Crystal & Symmetry & Method & Cell volume per atom [Å^3/atom] & experimental value \\
\hline
alpha-GeTe & - & LDA & 25.4 & GeTe (Fm-3m): volume = 27.16 Å³/atom (diffraction) \\
Ba3RaF8 & Pm-3m & r²SCAN & 20.3 & - \\